Calculated properties

the (112̄0) Sc₂CuGeN₄ surface in P6̄m2, No. 187 (8.5 Å slab) was studied in DFT-PBE, where its work function equals 3.91 eV.
the (100) orthorhombic copper germanium selenide surface (10.1 Å slab) was studied in DFT (LDA), where its work function equals 4.95 eV.
Within DFT-PBEsol, a (001) surface slab of Ru₂Al₃ (~14 Å thick, outermost Al replaced by Ti) is found to have a work function of 3.70 eV.
the (010) orthorhombic iron tetraboride surface (10.5 Å slab) was studied in DFT-PBE (remark: doubtful), where its work function equals 5.89 eV.
A free-standing 2D crystal of TiZrPTe₂ in R3m, No. 160 (1 ML) was studied in PBE+D3(BJ), where its work function equals 4.95 eV.
The (0001) surface of Li3Ga2 in R-3m (4.6 Å film) was studied in DFT (LDA), where its work function equals 2.37 eV.
the (101̄1) Hf₃Sb₂S₃ surface in P6̄2m, No. 189 (10.0 Å slab) was studied in DFT (LDA), where its work function equals 5.30 eV.
the (100) Sr₂CuO₂Br₂ surface in I4/mmm, No. 139 (6.0 Å slab) was studied in DFT-PBE, where its work function equals 4.41 eV.
Cl incorporated on the S sublattice (Cl_S) (next to 2 Hf and 1 Zr) in a sheet of HfZrS₂Te₂ (1 out of 12) was studied in DFT-r2SCAN (remark: doubtful), where its work function equals 4.68 eV.
The (11-20) surface of nickeline (NiAs) in P63/mmc (5.4 Å film) was studied in DFT-PBEsol, where its work function equals 4.87 eV.
A sheet of Hf4Se4Te3S in P3m1 (2 layers) was studied in DFT (LDA) (remark: doubtful), where its work function equals 5.22 eV.
Within DFT-PBE, the (100) surface of Pd4S in P-421c (7.8 Å film) is found to have a work function of 4.93 eV.
Within DFT-PBE, the (010) TaNbAl₆ surface in C2/m, No. 12 (7.7 Å slab) is found to have a work function of 4.34 eV.
Within WC, the (010) Ni₃Te₂ surface in P2₁/m, No. 11 (11.5 Å slab) is found to have a work function of 4.54 eV.
A sheet of CaSiTe3 in R3m (1 layer) was studied in optB88-vdW (remark: doubtful), where its work function equals 4.93 eV.
the (110) TiWGe₂Si₂ surface in F222, No. 22 (8.2 Å slab) was studied in DFT-PBEsol, where its work function equals 4.29 eV.
A sheet of PdNb2S6 in C2/m (1 layer) was studied in DFT (LDA), where its work function equals 5.73 eV.
As measured, WN (phase not stated) has a work function of 5 eV (capacitor top electrode material). the (112̄0) delta-tungsten mononitride surface (5.7 Å slab) was studied in r²SCAN+rVV10, where its work function equals 4.70 eV.
the (101̄0) TiMoN₂ surface in P3̄m1, No. 164 (7.4 Å slab) was studied in r²SCAN+SOC, where its work function equals 4.22 eV.
The (001) surface plane of palladium ditelluride (PdTe₂) in Pa3̄, No. 205 (10.0 Å slab) was studied in DFT-PBE, where its work function equals 4.55 eV.
Within DFT-PBEsol, the (010) surface of Ta3WMo2 in Amm2 (4.8 Å film) is found to have a work function of 3.96 eV.
the (001) TiGeSi surface in C2/c, No. 15 (8.6 Å slab) was studied in WC, where its work function equals 3.93 eV.
Within DFT-PBE, a (11-20) film of TaNbSi (about 8 Å thick, with C for the outermost Si) is found to have a work function of 4.12 eV.
The (010) surface of V2SbTeS in P21/m (9.9 Å film) was studied in DFT-PBEsol, where its work function equals 4.58 eV.
the (001) SrNiO₂ surface in Cmcm, No. 63 (3.7 Å slab) was studied in DFT (LDA), where its work function equals 3.24 eV.
In experiments on TaS2 (P63/mmc), the work function is 5.6 eV. A free-standing 2D crystal of 2H-tantalum disulfide in P6₃/mmc, No. 194 (1 ML) was studied in AM05, where its work function equals 5.87 eV.
Within DFT-PBEsol, a (010) surface slab of PdAuSn₈ (thickness ≈ 12 Å, indices referred to the ordered cell, Sb substituted for the outermost Sn) is found to have a work function of 4.30 eV.
the (100) Ga₃PAsSb surface in Imm2, No. 44 (6.0 Å slab) was studied in DFT (LDA), where its work function equals 4.92 eV.
Within DFT (LDA), the (111) L12 Fe₃Ge surface (8.4 Å slab) is found to have a work function of 4.55 eV.
Within DFT-PBEsol, a (001) film of NiFe (about 9 Å thick ({10-10} on the underlying hexagonal axes), with Mn for the outermost Fe) is found to have a work function of 4.61 eV.
the (100) SrNi₂Ge₂ surface in I4/mmm, No. 139 (4.2 Å slab) was studied in DFT-PBE, where its work function equals 3.64 eV.
the (001) Pt₃Pd₂ surface in C2/m, No. 12 (8.7 Å slab) was studied in WC, where its work function equals 4.97 eV.